| Formula | Space group | Case | Functional | Result | observed |
|---|---|---|---|---|---|
| Fr4SF2 | Cmmm | - | r²SCAN+rVV10 | V/N 36 A^3/atom | - |
| platinum gold hydride (PtAu4H) | P-3m1 | - | r²SCAN+D4 | V/N 15 A^3/atom | - |
| CdGa18P18S | P1 | - | r²SCANh | ion-clamped dielectric constant 8.82; min. optical phonon freq. (Γ point) 75 1/cm; highest Γ-point phonon frequency including LO–TO splitting 413 1/cm | - |
| sodium platinum sulfide (NaPt2S3) | P-3m1 | - | optB86b-vdW | V/N 20 A^3/atom | - |
| LiGaWMo2O8 | Cm | - | HSE06 | calculated band gap 2.8 eV | - |
| calcium rhenium silicide (CaRe4Si2) | Cmmm | - | Meep, on r²SCAN | dense-line contrast of the mask 93.2 %; mask-induced best-focus difference between two pitches 7.6 nm | - |
| ruthenium iridium oxide (Ru7IrO16) | Immm | - | r2SCAN | average interband ε_2 from 800 to 2500 nm 21.5; mean absorption cross section per unit volume of a small sphere in water at wavelengths from 700 to 1350 nm 8.8 μm² per μm³; mean absorption cross section per unit volume of a small sphere in water at wavelengths from 400 to 700 nm 20.4 μm² per μm³ | - |
| MoO(SO4) | P-1 | - | r²SCAN+U | bulk modulus B_0 66 GPa | - |
| magnesium platinum oxide (Mg2Pt3O8) | P63mc | - | HSE06 | formation enthalpy -1.2 eV per atom | - |
| SbI2 | Fd-3m | - | r²SCAN+rVV10, from the Fermi surface | mean free-carrier plasma frequency ω_pl 1.89 eV | - |
| lutetium tantalum oxide (LuTa7O19) | P-6c2 | (0001) surface plane | r2SCAN | surface energy 1.6 J m-2 | - |
| Mg4ZnTi15N20 | P4/m | - | r2SCAN | V/N 9 A^3/atom | - |
| intermetallic Ta3W | Pm-3n | - | r2SCAN | mass density 16.97 g/cm^3; ΔE vs. competing phases 82 meV per atom; energy of cohesion 7.94 eV per atom; DOS at the Fermi level 1.22 per eV per atom | - |
| orthorhombic MgGeN2 | Pna21 | temperature: 300 | HSE06 | highest principal lattice thermal conductivity at 300 K from the Peierls–Boltzmann equation with the HSE06 hybrid functional 71.03 W m⁻¹ K⁻¹; average lattice thermal conductivity without isotope scattering at 300 K from the Boltzmann transport equation using HSE06 74.50 W m⁻¹ K⁻¹; proportion of heat-carrying phonon scattering due to 4-phonon interactions at 300 K (Peierls-Boltzmann equation, HSE06 hybrid functional) 1.8 %; thermal-conductivity-weighted median phonon mean free path at 300 K from HSE06 BTE calculations 290.1 nm; lattice thermal conductivity κ_a at 300 K (Boltzmann transport, HSE06 hybrid functional) 65.09 W m⁻¹ K⁻¹; κ_L along b at 300 K (BTE, HSE06) 66.31 W m⁻¹ K⁻¹ | - |
| AgGaSi2P4 | I-42m | - | HSE06+D3 | calculated band gap 1.1 eV | - |
| titanium tantalum oxide (TiTaO4) | Pmn21 | double counting: following, bands: r2scan, kelvin: 600, wavelength: 5000 | r²SCAN+DMFT at 600 K with no U on the anions, paramagnetic | first plasmon energy from dynamical mean-field theory, for the best-conducting or mean polarisation 1.98 eV | - |
| lead iron niobium oxide (Pb2FeNbO6) | I4mm | - | r²SCAN+U | calculated min. direct gap 2.61 eV | PbFe0.5Nb0.5O3 (perovskite, Cm): band gap = 2.67 eV (ceramic) |
| Lu2SbSe | R-3m | - | r²SCAN+rVV10 | calculated band gap 0.0 eV | - |
| rock-salt HfN | Fm-3m | - | PBEsol | ρ(300 K) for 8 nm × 8 nm wire 16.9 micro-ohm cm | - |
| scandium osmium carbide (Sc15Os5C19) | Cm | - | r²SCAN+rVV10 | modulus of rigidity 115 GPa; Young's modulus 289 GPa | - |
| Cs4Hg3ZnIn2Al2Te12 (001) surface | C2/c | - | r2SCAN | ionization energy 4.6 eV | - |
| bismuth aluminum selenide (BiAlSe2) | R-3m | - | r2SCAN | bulk modulus B_0 64 GPa | - |
| intermetallic BaSr4Ca | P-3m1 | - | r²SCAN, from the Fermi surface | mean free-carrier plasma frequency ω_pl 2.10 eV | - |
| In4C6Te5 | R3m | (0001) surface | r²SCAN+rVV10 | surface energy 0.1 J m-2 | - |
| cerium nitride (CeN) | P63mc | - | r2SCAN | formation enthalpy -1.5 eV per atom | CeN (rock salt, Fm-3m): formation enthalpy = -326 kJ/mol, or -1.69 eV/atom |
| MoPt2 | Immm | - | phonons alone in PBEsol, at 300 K | electronic mean free path ℓ at T = 300 K 7.2 nm | - |
| tungsten mononitride (WN) | Pm-3m | (110) surface plane | r2SCAN | work function φ 3.9 eV | WN (phase not stated): work function = 5 eV |
| cobalt platinum oxide (Co2Pt3O8) | C2/m | - | r²SCAN+U | mass density 9.20 g/cm^3 | - |
| LiCuPo | F-43m | - | HSE06 | calculated min. direct gap 0.43 eV | - |
| CeInNSe2 | R-3m | carriers: electrons | HSE06 | HSE06 minimum same-k energy spacing from the lowest conduction band to the next near the conduction band minimum (up to 5 eV) 0.04 eV | - |
| MgAlSiAs3 | C2221 | - | G0W0 with spin-orbit coupling | calculated band gap 2.2 eV | - |
| magnesium telluride (MgTe) | P63/mmc | element: Te | r²SCAN+rVV10, harmonic | lowest Γ-point optical phonon frequency (r2SCAN, negative if imaginary) 47 1/cm; highest Γ-point phonon frequency without LO-TO splitting (r2SCAN) 299 1/cm; lowest wavenumber of the cell-doubling phonons calculated with r2SCAN (negative if imaginary) 28 1/cm; r²SCAN minimum phonon frequency (negative if imaginary, otherwise set to 0) 0 1/cm; highest r2SCAN phonon frequency 299 1/cm; mean phonon wavenumber at the r²SCAN level 137 1/cm | - |